Calculated properties

Hf2TiNbN4 in Cmmm (+1% biaxial strain in the (001) plane, other dimensions held) was studied in SevenNet-0 (machine-learned potential), where its energy relative to the unstrained cell equals 4.385 meV/atom and its mean in-plane stress, positive in tension equals 6.240 GPa.
A free-standing 2D crystal of vanadium zirconium selenide VZrSe$_4$ (in-plane ε$_{xx}$ = ε$_{yy}$ = +3.6%) was studied in DFT (PBE), where its mean distance to the nearest neighbour equals 2.597 Å, its height between the outermost atoms equals 3.126 Å, its shortest distance from V to its first shell of neighbours equals 2.571 Å and its longest distance from V to its first shell of neighbours equals 2.588 Å.
GeSi3 in Fmm2 (+2% biaxial strain in the (100) plane) was studied in GFN1-xTB (tight binding), where its volume equals 24.4 Å³ per atom.
Within MACE-MPA-0 (machine-learned potential), Al2CS in P3m1 (-0.8% biaxial strain in the (11-20) plane) is found to have a volume of 15.5 Å³ per atom.
Within PW91, WO3 in P4/nmm (-1.5% biaxial strain in the (100) plane, other dimensions held) (remark: doubtful: it includes the strain energy of another functional's geometry) is found to have an energy relative to the unstrained cell of 27.91 meV/atom.
Within DFT (PBEsol), a free-standing 2D crystal of HAlO$_2$ (uniaxial strain ε$_{yy}$ = -1.2%, y in-plane and ⊥ shortest lattice vector) is found to have an ionization energy of 5.69 eV.
Within WC, GeBi$_3$SbS$_7$ in P3m1 ((0001) plane strained biaxially by -3%, remaining dimensions unchanged) is found to have an electron effective mass of 0.20 electron masses.
Within DFT (r2SCAN), Au$_2$CuSn$_3$ intermetallic in P6$_3$/mmc (-0.75% equibiaxial strain in (0001)) is found to have a strain normal to the (0001) plane of 0.538 %.
Within LAK, rock-salt AlAs in Fm-3m is found to have a volume of 18.4 Å³ per atom. As measured, AlAs (F-43m) has a volume of 22.67 Å³/atom (diffraction).
Cd3SiO in Pm-3m was studied in SevenNet-l3i5 (machine-learned potential), where its formation energy equals 0.00 eV per atom.
Within CHGNet 0.3.0 (machine-learned potential), CuAu-ordered In$_{0.5}$Ga$_{0.5}$Sb is found to have a volume of 33.2 Å³ per atom.
Ga$_2$AlAs$_2$Bi in I-4m2 was studied in PBE+D3, where its formation energy equals -0.24 eV per atom.
the tin platinum sulfide Sn$_3$PtS$_8$ in C2/m was studied in PBE+D3(BJ), where its volume equals 21.4 Å³ per atom.
LaAsSe$_3$ in P2$_1$/m (using the LaAsS$_3$ cell parameters) was studied in DFT (PBE), where its mean distance to the nearest neighbour equals 2.510 Å and its mean distance from the Se site to its first shell of neighbours equals 2.382 Å.
the potassium lanthanum tin oxide KLaSn$_2$O$_6$ in P4/mmm (+1% equibiaxial strain in (001)) was studied in DFT (r2SCAN), where its volume equals 13.6 Å³ per atom.
Zn$_2$AsI in P-6m2 (P = 0.5 GPa) was studied in DFT (PBEsol), where its lattice constant a equals 3.871 Å, its lattice constant c equals 6.639 Å, its density equals 6.411 g/cm³ and its mean distance to the nearest neighbour equals 2.686 Å.
4H-carborundum in P6$_3$mc (input structure: variant 1 in space group P63mc) was studied in DFT (PBE), where its formation energy equals -0.27 eV per atom. In the lab, it shows a formation enthalpy of -66.6 kJ/mol (4H).
Within DFT (r2SCAN), the bismuth cobalt aluminum oxide Bi$_2$Co$_2$Al$_2$O$_9$ in Pbam is found to have a magnetic moment of 0.00 μB per atom.
CoAs in P63mc was studied in DFT (r2SCAN) (remark: doubtful), where its shear modulus (Hill average) equals 37.78 GPa, its Young's modulus (Hill average) equals 101.6 GPa, its energy relative to the Pnma structure equals 373.8 meV/atom, its Poisson's ratio (Hill average) equals 0.345, its longitudinal speed of sound in a polycrystal equals 4.618 km/s and its transverse speed of sound in a polycrystal equals 2.249 km/s.
Within optB86b-vdW, a free-standing 2D crystal of ordered SnS$_{1.25}$Se$_{0.75}$ (remark: doubtful) is found to have an ionization energy of 6.22 eV.
Ba$_2$SbI in P4/mmm (+2.4% equibiaxial strain in (001)) was studied in LDA+SOC, where its mean Fermi velocity equals 2.430 10⁵ m/s.
Within MACE-MPA-0 (machine-learned potential), Li4Cu2GeSb in P-4m2 is found to have a volume of 14.6 Å³ per atom.
Within PET-OMat-S (machine-learned potential), Ag$_6$CTe in P-6m2 is found to have a volume of 19.8 Å³ per atom.
Within r2SCAN+D3(BJ), rutile (titanium(IV) oxide) (remark: without LO-TO splitting) is found to have a highest zone-center phonon of 821 cm⁻¹. In experiments on it, the highest zone-centre phonon is 826 cm⁻¹ (rutile, Raman-active B2g mode).